Simulation summary

Q: What does MACE-MPA-0 (machine-learned potential) give for the strontium gold antimonide SrAuSb (P-6m2, no. 187)?
A: The volume per atom is 28.8 Å³ per atom.
When SrAuSb (P63/mmc) is measured, the volume is 27.40 Å³/atom (diffraction).